DFT results

W4Nb3Mo (space group Cm), +1.5% biaxial strain in the (001) plane / r2SCAN+D3(BJ) / atomic volume: 16.6 Å3/atom
MgCd₃Hg₂S₆ (space group P3m1), +1.6% [112̄0] uniaxial strain / B3LYP / atomic volume: 26.5 Å3/atom
MgCdPt₂In₂ (space group P4̄m2), -2% (001) biaxial strain / DFT-r2SCAN / atomic volume: 21.1 Å3/atom
HBr phase III (space group Cmc2₁), 1.5 GPa / HSE06+D3 / atomic volume: 20.3 Å3/atom; vs lab value: HBr (Cmc21) at ambient pressure: volume 23.36 Å³/atom (diffraction)
Ba₂Nb₂O₇ (space group C2/m), 16 GPa / DFT-r2SCAN / atomic volume: 13.7 Å3/atom
TiZnGa₂ (space group P4/mmm) / DFT-PBEsol / atomic volume: 14.6 Å3/atom
CaBe₂PAs (space group I4mm) / DFT-HSE06 / atomic volume: 16.5 Å3/atom
FeAu₂Sb (space group I4/mmm) / DFT-HSE06 (remark: not the ground state; doubtful) / atomic volume: 18.6 Å3/atom